* RuMoVTa (space group F4̄3m, #216): DFT-HSE06 (remark: without LO-TO splitting) highest zone-center phonon 252 cm-1
* Ga₂Se₂Te (space group R3̄m, #166): DFT (LDA) (remark: without LO-TO splitting) highest zone-center phonon 231 cm-1
* GeO₂ (space group Ama2, #40): DFT-PBEsol (remark: without LO-TO splitting) highest zone-center phonon 915 cm-1 [expt.: GeO2 (rutile-type, P42/mnm): highest zone-centre phonon 873 cm⁻¹ (300 K, micro-Raman spectroscopy)]
* Pt₂Mo (space group Immm, #71): PET-OMat-S (machine-learned potential) (remark: without LO-TO splitting) highest zone-center phonon 176 cm-1
* CuPtHf₄ (space group P4/mmm, #123): DFT-PBEsol (remark: without LO-TO splitting) highest zone-center phonon 174 cm-1
* wolframite-type WMgO₄ (space group P2/c, #13), -2% isotropic strain within the (001) plane: PET-OMAD-S (machine-learned potential) (remark: without LO-TO splitting) highest zone-center phonon 916 cm-1 [expt.: unstrained WMgO4 (wolframite, P2/c): highest zone-centre phonon 916.8 cm⁻¹ (single crystal, Raman scattering)]
* K₃NaS₂ (space group P4̄m2, #115): GAM (remark: without LO-TO splitting) highest zone-center phonon 191 cm-1
* Ca₂SrNAs (space group P4/mmm, #123), cell parameters taken from SrCa₂NSb: DFT-PBEsol (remark: without LO-TO splitting) highest zone-center phonon 321 cm-1
* Sr2NiCuP2 (space group P-6m2): HISS (remark: without LO-TO splitting) highest zone-center phonon 288 cm-1
* NiO₂ (space group P6₃mc, #186), +1.5% isotropic strain within the (0001) plane: PET-OMat-S+D3(BJ) (machine-learned potential) (remark: without LO-TO splitting) highest zone-center phonon 638 cm-1
* Ir₄P₄TeSe₃ (space group R3, #146): DFT-HSE06 (remark: without LO-TO splitting) highest zone-center phonon 432 cm-1
* Ni5Sn (space group R32): DFT-r2SCAN (remark: without LO-TO splitting) highest zone-center phonon 280 cm-1
* TaLiS₃ (space group R3c, #161): DFT-r2SCAN (remark: without LO-TO splitting) highest zone-center phonon 464 cm-1
* AlGaRb₂O₄ (space group I4̄, #82): DFT-PBEsol (remark: without LO-TO splitting) highest zone-center phonon 815 cm-1
* ZnHg₂SeTe₂ (space group Imm2, #44): DFT-r2SCAN (remark: without LO-TO splitting) highest zone-center phonon 177 cm-1
* GaZnCa (space group P6₃/mmc, #194), at 0.5 GPa: SevenNet-l3i5 (machine-learned potential) (remark: without LO-TO splitting) highest zone-center phonon 185 cm-1
* CrC (space group Fm3̄m, #225), +1.6% isotropic strain within the (110) plane: SOGGA (remark: without LO-TO splitting) highest zone-center phonon 509 cm-1
* BaS₂ (space group Immm, #71), +3.6% isotropic strain within the (010) plane: GAM (remark: without LO-TO splitting) highest zone-center phonon 534 cm-1 [expt.: BaS2 (C2/c): highest zone-centre phonon 474 cm⁻¹ (nanostructure, Raman)]
* Zn₂SnCdTe₄ (space group C2/m, #12), +1% isotropic strain within the (010) plane: DFT-r2SCAN (remark: without LO-TO splitting) highest zone-center phonon 142 cm-1
* OsO₄ (space group I4̄2m, #121), at 6 GPa: DFT (LDA) (remark: without LO-TO splitting) highest zone-center phonon 1027 cm-1
* BAl3P3As (space group Pmm2): DFT-PBEsol (remark: without LO-TO splitting) highest zone-center phonon 620 cm-1
* Hf₂YN₃ (space group P3̄m1, #164), +1% [0001] uniaxial strain: SevenNet-0 (machine-learned potential) (remark: without LO-TO splitting) highest zone-center phonon 420 cm-1
* Sb₄Se₄TeS (space group P2/m, #10), biaxially strained by -1.5% in the (001) plane, cell otherwise fixed: MACE-MPA-0+D3(BJ) (machine-learned potential) (remark: without LO-TO splitting) highest zone-center phonon 214 cm-1
* Ca₄TeSeF₄ (space group Cmmm, #65), +2% isotropic strain within the (001) plane: DFT-r2SCAN (remark: without LO-TO splitting) highest zone-center phonon 376 cm-1